Simulation summary

Formula	Symmetry	System	Theory	Calculated direct band gap [eV]	experiment
zinc-blende ZnS	F-43m	-1.5% uniaxial strain along [001]	GW (G₀W₀@PBE)	3.332	unstrained ZnS (zincblende, F-43m): band gap = 3.68 eV (300 K)
BN (boron nitride)	F4̄3m	-	GW (G₀W₀@LDA)	10.94	BN (hexagonal (h-BN), P63/mmc): smallest direct gap = 6.4 eV (film, 300 K, photocurrent spectroscopy)
Li2CuSb	F-43m	-1% uniaxial strain along [111]	mBJ	1.738	-
T2-MgAl₂C₂	-	+1.6% (112̄0) biaxial strain	GW (G₀W₀@PBE)	3.601	-
MgCdS₂ (magnesium cadmium sulfide)	P4̄m2	(001) biaxial strain, ε∥ = +3%, ε⊥ = 0	HSE06@PBE	2.914	-
α-alane (aluminum trihydride)	-	at 3 GPa	HSE06@PBE	4.162	AlH3 (R-3c) at ambient pressure: optical gap = 3.72 eV (powder, UV-vis diffuse reflectance absorption edge)
zinc-blende indium monophosphide	-	-	PBEsol	0.557	band gap = 1.35 eV (sphalerite, at Γ)
cubic spinel zinc indate	-	-	LAK	2.175	-